DFT results

BiI$_3$ (bismuth(III) iodide), nanosheet; WC; conduction band minimum below the vacuum level 4.09 eV
FePSe$_3$ (R$\bar{3}$); r²SCAN+rVV10 (remark: doubtful: it relaxed to a cell whose proportions differ from the given one's by over 8%); mean atomic volume 20.0 Å3/atom; vs measured: FePSe3 (R3): volume = 22.43 Å³/atom (diffraction)
NbS$_4$W (Cm), nanosheet, 2L; PBE+D3(BJ); mean nearest-neighbour (NN) spacing 2.419 Å; thickness t measured between outermost atomic centres 9.076 Å; average spacing between adjacent layers 5.919 Å
Bi$_2$Li$_9$Sb(001) surface (Immm), 14.0 Å thick film; DFT-PBEsol; ionisation energy 3.88 eV
ZnGePAs (R3m), Al substituting for Zn, 1 in 7; DFT-PBE; substitution energy -0.58 eV
MoNbS$_4$ (P$\bar{6}$m2); GFN1-xTB (tight binding); electronic DOS in a window of about ±0.4 eV centered on the Fermi energy 0.469 states/eV per atom
GdN$_2$Y(110) surface (P4/mmm), 7.3 Å thick film; PET-OMat-S (machine-learned potential); surface energy σ 0.93 J/m^2
AuSScSe (P3m1), nanosheet, 2L; DFT-HSE06; calculated lowest direct bandgap 0.334 eV
Se$_4$SnZr (P2/m), Bi atom occupying a Sn lattice site, on 1 of 4 sublattice sites; DFT (LDA) (remark: doubtful: it includes the strain energy of another functional's geometry); substitution energy 0.30 eV
Al$_2$AsIn$_2$P$_3$ (R3m); DFT-PBE; calculated widest band gap in the vicinity of the Fermi level 1.244 eV; calculated energy separation between the highest filled and lowest empty states 1.244 eV
tetragonal As$_2$BaZn$_2$; DFT-PBE; electronic DOS in a window of about ±0.4 eV centered on the Fermi energy 0.062 states/eV per atom
Al$_3$As$_2$P (Imm2), neutral Al antisite on the As site, supercell size: 30 atoms; PBE+D3 (remark: doubtful: the moment doesn't fit the electron count, so bands are partly filled on this k-mesh); net spin magnetic moment per cell 1.535 μ_B; maximum atom-resolved spin moment 0.527 μ_B
AlSe (aluminium monoselenide) (C2/m), nanosheet, 4L; SevenNet-l3i5+D3(BJ) (machine-learned potential); energy of cleavage 0.31 J/m^2
Ga$_3$Ti (Pm$\bar{3}$m); WC; electronic DOS in a window of about ±0.2 eV centered on the Fermi energy 0.554 states/eV per atom; mean magnitude of the group velocity on the Fermi surface 5.723 10⁵ m/s
B2NP (R3m), (11-20) surface, 5.8 Å film; DFT-PBE; conduction band minimum below the vacuum level 4.20 eV
Ru (Fm-3m), Pt substituting for Ru, 1 in 27; DFT-r2SCAN; electronic DOS in a window of about ±0.4 eV centered on the Fermi energy 0.985 states/eV per atom
AuInSn(001) surface (C2/m), 11.6 Å thick film; DFT-PBE; E$_{vac}$ − E$_F$ 4.05 eV
Cd$_2$S$_3$Se$_2$Zn$_3$ (Cm); revPBE+D3(BJ); electron band mass 0.12 m0
GaTe (gallium monotelluride), neutral Te vacancy defect in a sheet, supercell size: 36 atoms; DFT-r2SCAN (remark: doubtful); conduction band minimum below the vacuum level 4.63 eV
C$_2$SiW (P6$_3$mc), Bi atom occupying a Si lattice site, Bi doping level: 25%; DFT (LDA); electronic DOS in a window of about ±0.4 eV centered on the Fermi energy 0.319 states/eV per atom
Si4GeSn3 (P2); GFN1-xTB (tight binding); Voigt–Reuss–Hill shear modulus 22.38 GPa; E$_{Hill}$ 60.61 GPa; Voigt-Reuss-Hill Poisson ratio ν$_{VRH}$ 0.354; hardness (Vickers, empirical estimate) 3.380 GPa
MnP-type PdGe (Pnma), neutral Ge vacancy, 32-atom cell; DFT-PBEsol; electronic DOS in a window of about ±0.4 eV centered on the Fermi energy 0.296 states/eV per atom
Ag3In2BiO6 (C2/m), Al substituting for In, 1 in 6; HSE06@PBE; calculated widest band gap in the vicinity of the Fermi level 2.960 eV; calculated energy separation between the highest filled and lowest empty states 2.960 eV
Li2TaSbO6 (R-3); MACE-MPA-0 (machine-learned potential) (remark: without LO-TO splitting); highest optical phonon frequency at Γ 812 cm⁻¹